Computed values

formula, symmetry, case, method, remark, result, lab value
NbSeTe, P3m1, +0.75% biaxial strain in the (0001) plane, DFT-LDA, doubtful, density of states within about 0.4 eV of the Fermi level 0.755 states/eV per atom, -
hexagonal Ca5ZnO6, P-6m2, "biaxially strained by +3% in the (0001) plane, cell otherwise fixed", HSE06@PBE, -, theoretical smallest direct gap 3.840 eV, -
BaMn2As2O8, R-3, -, PBE+U, -, volume 14.3 Å³ per atom, -
trigonal vanadium diselenide (VSe2), P-3m1, -, r2SCAN meta-GGA, not the ground state, spin polarisation near the Fermi level 40.12 %; largest spin moment on one atom 1.143 μB, -
monoclinic ordered Cd0.5Hg0.5S0.5Te0.5, P2, -, DFT (PBE), -, lattice constant a 7.792 Å; lattice constant b 4.343 Å; lattice constant c 10.03 Å; density 6.943 g/cm³; mean distance to the nearest neighbour 2.639 Å; β of the conventional cell 91.73 °, -
cubic CaMgGe, F-43m, (111) plane strained biaxially by -3%, HSE06@PBE, -, theoretical smallest direct gap 1.619 eV, -
monoclinic ordered CrHf0.5Zr0.5N2, P2/m, in the Cr2HfTiN4 lattice, revPBE, -, net moment 0.51 μB per atom, -
monoclinic ordered W0.25Mo0.75, P2/m, uniaxial strain ε = +3% along [100], SCAN, -, density of states within about 0.2 eV of the Fermi level 0.516 states/eV per atom; mean Fermi velocity 7.704 10⁵ m/s, -
α-MoSi2, I4/mmm, -, WC, -, volume 13.4 Å³ per atom, volume 13.42 Å³/atom (diffraction)
tetragonal ordered Sn0.5Ge0.5P, I-42d, -, DFT (PBEsol), -, energy of formation 0.13 eV per atom, -
monoclinic Te2SnO6, P21/c, -, DFT (PBEsol), doubtful, mean electron mass 1.40 electron masses, -
orthorhombic Cu2HOI, Pnma, P = 4 GPa, DFT (PBEsol), -, longest distance from O to its first shell of neighbours 0.982 Å; change in volume -11.37 %, -